Calculated properties

bismuth antimonide (BiSb$_{3}$) in R-3m / PBEsol / calculated band gap: 0.00 eV
rhodium palladium oxide (RhPdO$_{2}$) in R-3m, -1% [11-20] uniaxial strain / r²SCAN / density of states within about 0.2 eV of the Fermi level: 0.144 states/eV per atom / energy relative to the unstrained cell: 0.517 meV/atom / uniaxial stress, positive in tension: -1.484 GPa
Ru-Rh-Zn-Sn compound RuRhZnSn in F-43m / r²SCAN / lowest optical phonon at the zone centre (negative if imaginary): 176.3 cm⁻¹
SrBiAsO$_{6}$ in P312, (0001)-plane biaxial strain: +2.4% / PET-OMAD-S (machine-learned potential) / energy relative to the unstrained cell: 12.52 meV/atom / mean in-plane stress, positive in tension: 5.759 GPa
TiVPd2Si4 in P4/mmm / PBEsol+DMFT / largest lasting moment of a d shell in the paramagnet: 0.368 μB / largest instantaneous moment of a d shell: 1.881 μB / mass enhancement of the quasiparticles: 1.196
ordered Mg$_{0.25}$Cd$_{0.5}$Zn$_{0.25}$Se in R3m / HSE06 / calculated smallest direct gap: 1.879 eV
Ni-In-Sn compound NiInSn in Ima2 / PBEsol / bulk modulus: 102 GPa
barium lutetium oxide (Ba$_{3}$Lu$_{4}$O$_{9}$) in R-3 / DD-r2SCANH / calculated band gap: 6.02 eV [measured: Ba3Lu4O9 (R3): band gap 5.64 eV (powder, diffuse reflectance)]
calcium cadmium copper arsenide (Ca$_{3}$Cd$_{2}$Cu$_{2}$As$_{4}$) in P-3m1 / PET-OMAD-S (machine-learned potential) / bulk modulus: 60 GPa
CsLiMnTe2 in I-4m2, -1.6% biaxial strain in the (001) plane / LDA+U+SOC (remark: not the ground state) / largest spin moment on one atom: 4.515 μB / largest orbital moment on one atom, in size: 0.018 μB
ordered InAs$_{0.8}$Sb$_{0.2}$ in R3m, -0.75% [11-20] uniaxial strain / r²SCAN / lowest optical phonon at the zone centre (negative if imaginary): 28.45 cm⁻¹
Nb$_{3}$MoS$_{5}$Se$_{3}$ in P3m1 / HSE06+D3(BJ) / calculated band gap: 0.00 eV
Cs$_{2}$TeO$_{4}$ in I4/mmm / SCAN+rVV10 / formation energy: -1.57 eV/atom
PNO in Cc, -1.5% biaxial strain in the (001) plane / HSE06 / calculated smallest direct gap: 7.359 eV
Ta-W-Au compound TaWAu$_{8}$ in Cmmm / PET-MAD-S 1.6 (machine-learned potential) / lowest optical phonon at the zone centre (negative if imaginary): 37.87 cm⁻¹
Si$_{5}$C$_{3}$Ge$_{2}$ in I-4m2 / HSE06 / lowest optical phonon at the zone centre (negative if imaginary): 81.59 cm⁻¹